- AgMgAuO4 (C2/c), temperature: 300: Boltzmann equation in PET-MAD, on a structure that the potential relaxed and DFT didn't isotropic average of the lattice thermal conductivity κ_l at room temperature from MLP-based BTE calculations 3.55 W/m-K, lattice thermal conductivity (LTC) along the highest-LTC direction, MLFF-based BTE, 300 K 4.62 W/m-K, smallest eigenvalue of κ_lat (ML potential, phonon BTE, T = 300 K) 2.72 W/m-K, anisotropy factor κ_lat(max)/κ_lat(min) at room temperature from the BTE with MLIP force constants 1.70, isotropic average of κ_l at room temperature in the absence of isotopic disorder (MLFF-based Boltzmann transport calculation) 3.57 W/m-K, mean relative phonon linewidth at room temperature (BTE, machine-learning potential) 3.54 %
- CaAg2GeTe4 (I-42m): DFT (r2SCAN) ρ 5.14 g/cm^3, ΔE vs. competing phases 68 meV/atom, cohesive energy per atom 3.08 eV atom⁻¹
- Mg19BeSe20 (P3m1): r2SCAN+rVV10 ρ 4.22 g/cm^3, ΔE vs. competing phases 26 meV/atom, cohesive energy per atom 3.73 eV atom⁻¹
- Fe2CoRh (101) surface (P4/mmm): DFT (r2SCAN) surface energy σ 2.5 J m-2
- Y2Mn2O7 (Fd-3m): r2SCAN+U magnetic moment 0.5 μ_B/atom [measured: saturation moment per atom 0.4818 μB (powder, 5 K, magnetization versus field)]
- Ni3GaTe2 (R3m): r2SCAN+rVV10 bulk modulus B_0 56 GPa
- Nb2SiTe4 (P21/c), temperature: 300: Boltzmann equation in r2SCAN+rVV10 lattice thermal conductivity (κ_xx + κ_yy + κ_zz)/3 at room temperature (r2SCAN, BTE) 12.18 W/m-K, κ_lat along the lowest-conductivity axis (T = 300 K, r2SCAN+rVV10) 1.52 W/m-K, r2SCAN Boltzmann-transport lattice thermal conductivity anisotropy (highest/lowest direction) at room temperature 11.94, average frequency-normalised phonon broadening at room temperature from r2SCAN including dispersion interactions 0.7 %, wave-like tunneling fraction of the lattice thermal conductivity at room temperature from the Boltzmann transport equation with r2SCAN 1.36 %
- LiNbO3-type ZnTiO3 (R3c): r2SCANh heat of formation -2.7 eV atom⁻¹ [measured: ZnTiO3 (R-3): formation enthalpy -309.1 kcal/mol (298 K)]
- Cu3Ge2 (Pnma): DFT (r2SCAN) volume per atom 14 Å³ per atom
- MgSnO2F2 (Pmmm): DFT (r2SCAN) ρ 5.00 g/cm^3, ΔE vs. competing phases 97 meV/atom, cohesive energy per atom 4.82 eV atom⁻¹
- GaAl2SI5 (P-1): hybrid DFT (HSE06) theoretical smallest direct band-gap energy E_g,dir 3.90 eV
- BeWO4 (F-43m): hybrid DFT (HSE06) theoretical bandgap energy 6.4 eV
- RuVO4 (I41md): DFT (r2SCAN) G 90 GPa, elastic modulus (E) 241 GPa
- Mg3InN (Pm-3m): r2SCAN, with independent particles k_film(193 nm) 1.92, index of refraction of the film at 193 nm 0.82
- Be4Al2O7 (R3m): DFT (r2SCAN) G 138 GPa, elastic modulus (E) 342 GPa
- Sn17Ge2 (P1): DFT (r2SCAN) ρ 5.36 g/cm^3, ΔE vs. competing phases 130 meV/atom, cohesive energy per atom 3.16 eV atom⁻¹
- PbCN2 (R-3m): optB86b-vdW magnetic moment 0.0 μ_B/atom
- WO3 (P21/c): DFT (r2SCAN) (remark: without LO-TO splitting) highest Γ-point phonon frequency 1071 cm^-1
- Cs3BiTe3 (C2/c): r2SCAN+rVV10 G 4 GPa, elastic modulus (E) 11 GPa
- half-Heusler LiZnAs (F-43m): DFT (r2SCAN) bulk modulus B_0 61 GPa
- Ti3Ni20P6 (Fm-3m): DFT (r2SCAN) transport spin polarization (negative if minority spins dominate) 0.00 %, smallest principal value of the plasma frequency tensor 1.53 eV, ω_p (maximum over directions) 1.53 eV, ρλ 28.5 10⁻¹⁶ Ω m², best-axis resistivity scaling figure of merit ρ_0 × λ 28.5 10⁻¹⁶ Ω m², highest ρλ among the transport axes 28.5 10⁻¹⁶ Ω m²
- In5GaSn (Pbcm): DFT (r2SCAN) heat of formation 0.0 eV atom⁻¹
- ScTaO4 (I41md): DD-RSH-CAM with spin-orbit coupling theoretical E_g^dir − E_g (DD-RSH-CAM) 0.28 eV
- TaO(AsO4) (C2): TASK theoretical difference between the minimum direct gap and the fundamental gap with the TASK functional 0.48 eV
- KCuHgSiTe4 (P31), temperature: 300: Boltzmann equation in PET-MAD, on a structure that the potential relaxed and DFT didn't ratio of coherences' conductivity κ_C to total lattice thermal conductivity at room temperature (Boltzmann equation, machine-learned force field) 42.63 %, fractional four-phonon scattering rate Γ_4/Γ_tot of heat-carrying phonons at room temperature from the Boltzmann transport equation (BTE) using an ML interatomic potential 15.4 %, MLIP-BTE mean free path Λ_50 at 50% thermal conductivity accumulation at room temperature 18.7 nm, lattice thermal conductivity κ_a at room temperature (Boltzmann transport, ML potential) 0.30 W/m-K, lattice contribution to the thermal conductivity along b at room temperature (Boltzmann transport, ML interatomic potential) 0.30 W/m-K, lattice contribution to the c-axis thermal conductivity at room temperature from Boltzmann transport theory with a machine learning potential (MLP) 0.31 W/m-K
- Ta9Fe21Al10 (P4/nmm): DFT (r2SCAN) heat of formation -0.3 eV atom⁻¹
- Cs3AgAl4O8 (P-1): DFT (r2SCAN) magnetic moment 0.0 μ_B/atom
- ordered Ba0.5Ca0.5Ga2 (10-13) surface (P6/mmm): DFT (r2SCAN) (remark: perhaps lowered by a distortion) surface energy σ 0.8 J m-2
- HoCu3CrTi3O12 (P1): r2SCAN+U (remark: 4f moments left out) largest local moment 2.25 μB, magnetization 0.00 T, energy of the lowest non-ferromagnetic order relative to the ferromagnetic state -21 meV per magnetic atom
- anatase (TiO2): r2SCANh volume per atom 11 Å³ per atom [measured: volume 11.37 Å³/atom (298 K, diffraction)]
- HfNbO3N (P21): DFT (r2SCAN) magnetic moment 0.0 μ_B/atom
- monoclinic WO2: r2SCAN+U (remark: the magnetic order is undecided) largest local moment 0.70 μB, magnetization 0.00 T